Calculated properties

Within GGA-PBEsol, Ta$_{2}$HfSi$_{6}$ in C222 is found to have an average volume per atom of 14.8 A^3/atom. ε-GaTe in P-6m2 was studied in PBE+D3(BJ), where its E$_{form}$ equals -0.31 eV per atom. Experiment gives GaTe (C2/m) a formation enthalpy of -78.8 kJ/mol, or -0.40835 eV/atom (298 K, calorimetry). Within PBE0@PBE, rhombohedral InSe is found to have a computed minimum direct band gap of 1.447 eV. Measurements on it find a smallest direct gap of 1.35 eV (rhombohedral). In2GaP3 in I-4m2 was studied in SevenNet-0 (machine-learned potential), where its E$_{form}$ equals -0.27 eV per atom. the (100) Cu$_{2}$SrGe$_{2}$ surface in I4/mmm (8.4 Å film) was studied in optB88-vdW, where its WF equals 4.06 eV. Within r²SCAN, the neutral Mg vacancy (VMg) in Cd$_{3}$MgSe$_{2}$Te$_{2}$ in Pm (32-atom cell, from the pure elements) (remark: doubtful: it includes the strain energy of another functional's geometry) is found to have a defect formation enthalpy ΔH$_{f}$ of 3.92 eV. Ag incorporated on the Pt sublattice (Ag$_{Pt}$) in PtVTi$_{2}$ in Fm-3m (1 in 8) was studied in GGA-PBE (remark: doubtful: it includes the strain energy of another functional's geometry), where its substitution energy equals 2.89 eV. Within r²SCAN+D3(BJ), a sheet of Ga2TeSe in Cm (1 layer) (remark: doubtful) is found to have a conduction band minimum below the vacuum level of 3.92 eV. Within MACE-MPA-0 (machine-learned potential), the (001) WTa$_{2}$Si$_{6}$ surface in C222 (19.6 Å film) is found to have a surface energy per unit area of 2.05 J/m². Within GGA-PBEsol, PbF2 in Fm-3m is found to have a computed largest energy gap near the Fermi level of 4.312 eV and a computed highest occupied to lowest unoccupied eigenvalue gap of 4.312 eV. Measurements on it find a band gap of 5.84 eV (298 K, reflectance). P incorporated on the N sublattice (PN) (site 2 of 3) in ordered Hf$_{0.25}$Ti$_{0.75}$N in Pmmm (6.25% P) was studied in PW91, where its mean density of states in a window of roughly ±0.4 eV centred on E$_{F}$ equals 0.400 states/eV per atom. ZrSnC2 in P3m1 was studied in PBE0, where its computed largest energy gap near the Fermi level equals 1.750 eV and its computed highest occupied to lowest unoccupied eigenvalue gap equals 1.750 eV. Within LDA, the neutral W vacancy (VW) (site 1 of 3) in MoW$_{3}$S$_{4}$Se$_{4}$ in Pmm2 (24-atom cell, from the pure elements) (remark: doubtful: it includes the strain energy of another functional's geometry) is found to have a defect formation enthalpy ΔH$_{f}$ of 6.63 eV. Within GGA-PBEsol, the (100) ordered In$_{0.5}$Ga$_{0.5}$S surface in Pmn2$_{1}$ (5.7 Å film) is found to have a VBM depth below vacuum of 5.60 eV. the (010) ordered Ge$_{0.25}$Si$_{0.75}$ surface in Imm2 (19.2 Å film, hydrogen-capped) was studied in r²SCAN (remark: doubtful: it includes the strain energy of another functional's geometry), where its E$_{surf}$ with the bulk solid and H$_{2}$ molecules as reference states equals 0.240 J/m². the (11-20) SrBa$_{2}$Si$_{6}$ surface in P-3m1 (6.0 Å film) was studied in GGA-PBEsol (remark: doubtful), where its mean density of states in a window of roughly ±0.2 eV centred on E$_{F}$ equals 0.531 states/eV per atom.